Crystal; Symmetry; Case; Functional; Remark; Net moment [μB/atom]; lab value
B1 gadolinium(III) nitride; -; pressurized to 8 GPa; WC; -; 3.50; GdN (Fm-3m) at ambient pressure: saturation moment per atom = 3.5 μB
BaCo₂SbAsO₈; R3, rhombohedral; in the unit cell of BaCo₂AsPO₈; DFT-PBE; -; 0.46; -
wolframite-type ferrous tungstate; -; [100]–[010] shear strain: +2.25%; DFT-PBEsol; -; 0.67; -
GdFe₄Al₈; I4/mmm, tetragonal; -; DFT (r2SCAN); -; 1.06; -
CrOI; -; sheet; PBE+U; not the ground state; 1.00; -
La₂CoSnO₆; Fm3̄m, cubic; pressurized to 10 GPa; WC; -; 0.00; -
CrTiCN; R3m, rhombohedral; (0001) plane strained biaxially by -3%; DFT-PBE; doubtful; 0.22; -
Co₉PtNi₂; P4/mmm, tetragonal; (001) biaxial strain, ε∥ = +4.5%, ε⊥ = 0; DFT (LDA); -; 1.37; -
CdMn₃S₄; P3̄m1, trigonal; pressurized to 1.5 GPa; DFT-PBEsol; -; 0.62; -
SrBeTiPb₂; P4/nmm, tetragonal; -; DFT-PBE; doubtful; 0.28; -
Ti₂VS₄Se₂; P3m1, trigonal; -; PBE+D3(BJ); -; 0.11; -
MnP-type iron monoarsenide; Pnma, orthorhombic; (100) plane strained biaxially by -1.5%; LAK; -; 0.00; -
ilmenite CoMnO₃; -; -; DFT (r2SCAN); -; 0.00; saturation moment per atom = 0.14 μB (ilmenite, approximate, per formula unit)
MnFePtNi₅; P4/mmm, tetragonal; (100) plane strained biaxially by -1%; DFT-PBEsol; -; 1.22; -
Hf2ZrV; Imm2; -; DFT-PBEsol; -; 0.44; -
RbCoInF₆; Imma, orthorhombic; -; PBE+U; -; 0.00; -
LiMnSb₂; P4/nmm, tetragonal; in the unit cell of MgMnSb₂; AM05; -; 0.00; -
LaMn₂Ge₂; I4/mmm, tetragonal; [001]–[100] shear strain: +1.12%; DFT-PBE; -; 0.81; unstrained LaMn2Ge2 (I4/mmm): saturation moment per atom = 0.624 μB (single crystal, 10 K, SQUID magnetometry)
BaMnPd2; P4/mmm; on the lattice of BaMnAu2; DFT-PBE; -; 1.14; -
Ag₂CoAl; P3m1, trigonal; pressurized to 2.5 GPa; DFT-PBEsol; -; 0.28; -
Li3Cr4O8; R-3m; -; PBE+U; -; 0.73; -
ErGa₂; P6/mmm, hexagonal; -; SCAN; -; 0.97; -
MnAuP; P6̄2m, hexagonal; in the unit cell of MnNiP; rev-vdW-DF2; -; 0.44; -
VAsBr; -; nanosheet; DFT-PBE; doubtful: the smearing may have much effect on the result; 0.30; -
Cs2NaNi3F12; C2/m; -; DFT (r2SCAN); -; 0.06; -
VNbSe₄; P6̄m2, hexagonal; (0001) plane strained biaxially by -0.8%; PBE+D3(BJ); -; 0.17; -
MnCoZn12; Cmmm; -; DFT-PBE; -; 0.00; -
Mn₂FeVO₆; P1̄, triclinic; -; DFT (r2SCAN); -; 0.00; -
Y3Co2Ni7; R-3m; -; DFT-PBE; -; 0.32; -
antiperovskite Fe₃PdN; -; (001) plane strained biaxially by +2.4%; DFT (LDA); -; 1.59; -
Fe₂RhCo; Cmmm, orthorhombic; (100) plane strained biaxially by +0.5%; DFT-PBEsol; -; 2.09; -
Ni₃Cu₄; C2/m, monoclinic; uniaxial strain ∥ [010]: +1.5%; DFT (LDA); -; 0.00; -